Calculated properties

With HSE06 hybrid DFT, we obtain for Na2P3 (Fmmm) a theoretical band gap of 0.6 eV.
With HSE06 hybrid DFT, we obtain for tetragonal BaMgSiS4 (P-42m) a theoretical band gap of 4.5 eV.
Calculations on monoclinic CaLu2Ag2S5 (Cm) with HSE06 with spin-orbit coupling yield a difference between the direct and fundamental band gaps (HSE06+SOC) of 0.10 eV and a SOC-induced band gap narrowing (HSE06) of 0.02 eV.
Calculations on orthorhombic Ca2Mg2TiSiO8 (Pmn21) with r2SCANh yield a heat of formation of -3.2 eV per atom.
With r2SCAN meta-GGA, we obtain for tetragonal Sr2NiNbO6 (I4/mmm) a theoretical smallest direct gap of 0.92 eV.
With HSE06 hybrid DFT, we obtain for tetragonal NaBO2 (I-42d) a theoretical smallest direct gap of 8.43 eV.
Calculations on cubic MgPtAs (F-43m) with r2SCAN meta-GGA yield a heat of formation of -0.7 eV per atom.
With r2SCAN meta-GGA, we obtain for CuMnF4 (I4/mcm) a spin-spiral energy gain over the lowest collinear state of 0.0 meV per magnetic atom, a spin rotation per unit length along the spiral propagation direction of 0 ° per nm, a canting angle from collinear alignment of the spin spiral's closest spins that rotate relative to each other of 0.00 degrees and a proportion of the spin-twist energy penalty cancelled by competing interactions of 45 %.
With r2SCAN meta-GGA, we obtain for hexagonal YAl3C3 (P63/mmc) a net magnetic moment μ of 0.0 Bohr magnetons per atom.
With r2SCAN meta-GGA, we obtain for Mg2NbN3 (Cmcm) a mean atomic volume of 12 Å³ per atom.
Calculations on monoclinic CsKSn2 (C2/c) with r2SCAN meta-GGA yield a net magnetic moment μ of 0.0 Bohr magnetons per atom.
With r2SCAN meta-GGA, we obtain for orthorhombic ReIr (Pmma) (nonmagnetic calculation) a theoretical band gap of 0.0 eV.
With r2SCANh, we obtain for orthorhombic Ag2S (Cmcm) a mean atomic volume of 21 Å³ per atom. In experiments on Ag2S (P21/c), the volume is 18.95 Å³/atom (diffraction).
Calculations on LiBiO2 (C2/c) with HSE06 hybrid DFT yield a theoretical smallest direct gap of 2.59 eV.
Calculations on Ba2CaMoO6 (C2/m) with r2SCAN+U yield a mean atomic volume of 15 Å³ per atom. Measurements on Ba2CaMoO6 (Fm-3m) find a volume of 14.71 Å³/atom (diffraction).
With DFT (PBEsol), we obtain for Dy2SiTe (R-3m) a N_d(E_F) of Dy of 0.18 per eV per Dy atom.
Calculations on Mn2Cr3O10 (P42/mnm) with r2SCAN+U yield a heat of formation of -2.0 eV per atom.
With DFT (PBE), we obtain for MnSb2F12 (P-1) a maximum local magnetic moment of 4.18 μB, a volume magnetization μ_0M of 0.00 T and a FM stabilisation energy against the most favourable competing order of -10 meV per magnetic atom.
With mBJ, we obtain for orthorhombic Zr3Rh2IrBi3 (Imm2) a theoretical difference between the lowest direct gap and the fundamental band gap in mBJ of 0.04 eV.
With r2SCAN+U+rVV10, we obtain for trigonal LiMnPO4·3H2O (P31c) a heat of formation of -1.7 eV per atom.
With r2SCAN meta-GGA, we obtain for KMgHg6 (P4/mmm) a net magnetic moment μ of 0.0 Bohr magnetons per atom.
With r2SCAN meta-GGA, we obtain for tetragonal ThMgAl (I4/mmm) (nonmagnetic calculation) a shear modulus of 40 GPa and an elastic modulus of 100 GPa.
With r2SCAN meta-GGA, we obtain for Sr2GaSi3 (P6/mmm) a mass per unit volume of 3.93 g cm⁻³, a ΔE vs. competing phases of 29 meV atom⁻¹, a cohesion energy of 3.86 eV per atom and an electronic DOS g(E_F) of 0.42 per eV per atom.
Calculations on monoclinic MnAs2O7 (C2) with r2SCAN meta-GGA yield a mean atomic volume of 12 Å³ per atom.